When BaMg₂Ag₃ in Cmcm, no. 63 is calculated with r²SCAN, the real dielectric function ε1(633 nm) is -12 and the imaginary dielectric function ε2(633 nm) is 10.
We ran HSE06 on C₃H₁₄N₂O₁₁S₂U in P-1, no. 2 and found that its theoretical band-gap energy is 4.45 eV.
We ran r²SCAN on YZr7 in Fm-3m and found that its average Y Bader charge is 1.00 e and its average Zr Bader charge is -0.14 e.
We ran HSE06 on Li3USn2Se6 in C2/m and found that its theoretical band-gap energy is 1.07 eV.
We ran r²SCAN+U on ZnAl₂VO₆ in C2/c, no. 15 and found that its net spin moment is 0.10 μ_B/atom.
We ran HSE06 on PaGeO4Br in C2/m and found that its theoretical band-gap energy is 3.05 eV.
When Sr₂ZnTaO₆ in P2₁/c, no. 14 is calculated with r²SCAN, the product of resistivity and electron mean free path along the least favourable axis is 36.7 ×10⁻¹⁶ Ω m² and the spin polarization of the current is -99 %.
When CaCrO4 in Cmcm is calculated with r²SCAN, the G is 27.4 GPa, the Young's modulus E is 71.8 GPa, the Poisson ratio (ν) is 0.31, the density is 3.17 g cm⁻³, the bulk modulus B is 62.3 GPa and the universal anisotropy factor AU is 3.1. Experimentally, CaCrO4 (I41/amd) has a bulk modulus of 103.7 GPa (powder, energy-dispersive X-ray diffraction in a diamond anvil cell). Experimentally, CaCrO4 (chromatite, I41/amd) has a density of 3.142 g/cm³ (from unit cell).